First-principles data

| Formula | Symmetry | System | Theory | Remark | Result | experiment |
|---|---|---|---|---|---|---|
| orthorhombic SrCa3Zn2N4 | Amm2 | (001)-plane biaxial strain: +0.75% | DFT (LDA) | - | m_e* 0.33 mₑ | - |
| NbW2MoS8 | Imm2 | - | DFT (PBE) | doubtful: it includes the strain energy of another functional's geometry | ΔE_f -0.95 eV per atom | - |
| cubic aluminium arsenide | - | - | DFT (r2SCAN) | - | cell volume per atom 22.9 Å³ per atom | volume = 22.67 Å³/atom (diffraction) |
| CuAu-ordered Ga2AsSb | P-4m2 | - | DFT (PBEsol) | - | a-axis lattice constant 4.166 Å; c-axis length 5.898 Å; mass per unit volume 5.453 g/cm3; ⟨d_NN⟩ 2.524 Å | - |
| cubic BaSrMn2O6 | Fm-3m | - | PET-OMat-S (machine-learned potential) | not the ground state | incompressibility 111 GPa | - |
| rhombohedral Al2PAs | R-3m | - | DFT (r2SCAN) | without LO-TO splitting | highest Γ-point phonon frequency 334 cm^-1 | - |
| tetragonal HfZrGe2O8 | P-4m2 | - | SevenNet-0 (machine-learned potential) | without LO-TO splitting | highest Γ-point phonon frequency 695 cm^-1 | - |
| RbNaO | P4/nmm | - | WC | - | cell volume per atom 22.2 Å³ per atom | - |
| orthorhombic Pb2ZrSnO6 | Pmm2 | - | DFT (PBEsol) | - | ΔE_f -2.00 eV per atom | - |
| orthorhombic perovskite potassium metaniobate | - | initial space group Amm2 | HSE06@PBE | - | calculated minimum direct energy gap 4.650 eV | - |
| tetragonal Sr2TiMnO6 | P4/mmm | - | DFT (PBEsol) | not the ground state | a-axis lattice constant 3.852 Å; c-axis length 7.642 Å; mass per unit volume 5.478 g/cm3; ⟨d_NN⟩ 2.058 Å; minimum first-shell distance around Ti 1.926 Å; distance from Ti to its farthest first-shell neighbor 1.956 Å | - |
| monoclinic HfSnO4 | P21/c | - | PW91 | - | ΔE_f -2.51 eV per atom | - |